Computed values

ordered Ge1.5Si1.5N4 in Pm, #6, uniaxial strain ∥ [010]: -2.25%
functional: HSE06@PBE
theoretical energy gap: 4.93 eV

Sc2In3Ga3O12 in R3
functional: PBEsol
theoretical energy gap: 2.49 eV

Bi2Sb2SeTe5, sheet, +3% uniaxial strain along a shortest lattice vector, other dimensions held
functional: WC
theoretical energy gap: 0.51 eV

LiBiZr2O6 in P4/mmm, #123
functional: PBE
theoretical energy gap: 1.84 eV

Bi2Te3-type In2Te3 in R-3m, +2.4% biaxial strain in the (0001) plane, other dimensions held
functional: PBE+D3(BJ)
theoretical energy gap: 0.00 eV
experiment: unstrained In2Te3 (α, F-43m): band gap = 1.2 eV (0 K)

Cd4SnSiO8 in F-43m
functional: rSCAN
theoretical energy gap: 1.23 eV

Sr3Ir2O7 in I4/mmm
functional: SCAN
theoretical energy gap: 0.00 eV
experiment: band gap = 0.13 eV (single crystal, scanning tunnelling spectroscopy)

4H-SiC in P63mc
functional: GW (G0W0@PBE)
theoretical energy gap: 3.06 eV
experiment: band gap = 3.26 eV (4H, indirect)

ilmenite-type MgSnO3 in R-3
functional: GW (G0W0@PBEsol)
theoretical energy gap: 4.90 eV
experiment: MgSnO3 (phase not stated): optical gap = 3.38 eV (film, direct allowed, spray-deposited from 1:1 Mg:Sn solution, annealed at 500 C, Tauc plot)

NaAsNCl in R3m
functional: r²SCAN
theoretical energy gap: 1.34 eV

cubic perovskite RbZnF3 in Pm-3m, +2.25% shear strain between [110] and [001]
functional: revPBE
theoretical energy gap: 4.02 eV

Na6SbBi in P-6m2, #187
functional: r²SCAN
theoretical energy gap: 0.50 eV

Ca6Sb3Br2Cl in P31m, #157, at the lattice parameters of Ca6As3Br2Cl
functional: vdW-DF2
theoretical energy gap: 1.27 eV

ordered Ta0.5Nb0.5 in P4/nmm, #129, -3% biaxial (001) strain at constant perpendicular cell length
functional: PBE
theoretical energy gap: 0.00 eV

Li2BeSiO4 in Pc, #7, uniaxial strain ∥ [010]: +2.25%
functional: PW91
theoretical energy gap: 5.98 eV

AlSe, two-dimensional crystal
functional: PBEsol
theoretical energy gap: 1.57 eV

In6N3P2As in P3m1, #156
functional: r²SCAN
theoretical energy gap: 0.00 eV

cubic perovskite LaAlO3, biaxially strained by +3% in the (111) plane
functional: PBE+D3(BJ)
theoretical energy gap: 3.36 eV
experiment: unstrained LaAlO3 (R-3c): band gap = 5.6 eV (single crystal, optical measurement)

In2AlAs2Sb in P3m1, #156
functional: PBE0
theoretical energy gap: 0.52 eV

ordered Mg0.5Cd0.5S in P3m1, #156, uniaxial strain ∥ [11-20]: +1.5%
functional: HSE06@PBE
theoretical energy gap: 2.81 eV

h-BN in P63/mmc, at 3 GPa
functional: LDA
theoretical energy gap: 3.05 eV
experiment: BN (hexagonal, P63/mmc) at ambient pressure: band gap = 6.0 eV

B1 CsF
functional: GW (G0W0@LDA)
theoretical energy gap: 8.45 eV
experiment: band gap = 10.0 eV

HfPd in Cmcm, #63, at the lattice parameters of HfAl
functional: r²SCAN
theoretical energy gap: 0.00 eV

MgZnGe2O6 in R3, #146, uniaxial strain ∥ [11-20]: -0.8%
functional: HSE06@PBE
theoretical energy gap: 4.86 eV

TiO2 in Pnma, #62, biaxially strained by +1.5% in the (001) plane
functional: LDA
theoretical energy gap: 2.54 eV
experiment: unstrained TiO2 (phase not stated): band gap = 3.2 eV

SrGa2Se4 in Cccm, #66
functional: HSE06@PBE
theoretical energy gap: 2.73 eV

SbBr3 in C2/m, #12, uniaxial strain ∥ [100]: -0.8%
functional: HSE06@PBE
theoretical energy gap: 2.86 eV

ScIn2AlO6 in R3, #146, uniaxial strain ∥ [0001]: +2%
functional: MS2
theoretical energy gap: 2.88 eV

WSe2 in P6_3/mmc, #194, at the lattice parameters of WS2
functional: PBE0@PBE
theoretical energy gap: 1.65 eV
experiment: unstrained WSe2 (layer-type, P63/mmc): band gap = 1.2 eV

MgAl2SnO6 in P-3m1, #164, biaxially strained by -2% in the (0001) plane
functional: HSE06
theoretical energy gap: 1.49 eV

ZnSiN2 in R3m, #160, biaxially strained by -1.6% in the (0001) plane
functional: PBE0@PBE
theoretical energy gap: 2.84 eV

KInSn2O6 in P4/mmm, #123
functional: PBE+D3(BJ)
theoretical energy gap: 0.00 eV